[GFN1-xTB (tight binding)] SiC (space group Imm2): computed band gap = 1.31 eV; vs experiment: SiC (3C): band gap 2.3 eV (indirect; same value listed for 0 K and room temperature)
[B3LYP] AlIn2GaAs4 (space group P-42m): computed band gap = 1.47 eV
[LAK] Ga2PAs (space group Pmc21): computed band gap = 1.76 eV; vs experiment: GaP0.5As0.5 (alloy, F-43m): band gap 2.05 eV
[DFT (LDA)] wurtzite indium monoantimonide, (11-20) surface, 7.0 Å thick film: computed band gap = 0.70 eV; vs experiment: bulk InSb (F-43m): band gap 0.16 eV
[hybrid DFT (HSE06)] TaVO5 (space group P21/m), (010) surface, 7.4 Å thick film: computed band gap = 3.08 eV
[HSE03] MgZnO2 (space group P3m1): computed band gap = 3.08 eV; vs experiment: Mg0.5Zn0.5O (alloy): band gap 4.5 eV (film)
[hybrid DFT (HSE06)] CsSnICl2 (space group P4/mmm): computed band gap = 0.98 eV
[MS2] theta-aluminum(III) oxide: computed band gap = 5.12 eV; vs experiment: band gap 7.4 eV (θ)
[WC] As4SeS5, ultrathin sheet: computed band gap = 2.14 eV
[HSE06@PBE] indium monoiodide, film, in (010) orientation,, thickness ~12 Å, Na replacing the outermost In atoms: computed band gap = 1.85 eV
[PBE0] Si5Ge3 (space group P-43m): computed band gap = 1.78 eV
[DFT (PBEsol)] Hf4C3N (space group R-3m): computed band gap = 0.00 eV
[DFT (r2SCAN)] Hf5CP4 (space group I4/m): computed band gap = 0.00 eV
[DFT (PBEsol)] cobalt monoaluminide (space group R-3m), (11-20) surface, 8.1 Å thick film: computed band gap = 0.00 eV; vs experiment: bulk CoAl (Pm-3m): band gap 0 eV (metallic, no gap)
[DFT (PBE)] SnSiO4 (space group P21): computed band gap = 3.00 eV
[PBE+D3(BJ)] trilithium bismuthide (space group P63/mmc), (0001) surface, 8.5 Å thick film: computed band gap = 0.98 eV; vs experiment: bulk Li3Bi (Fm-3m): band gap 0.7 eV (thermal gap)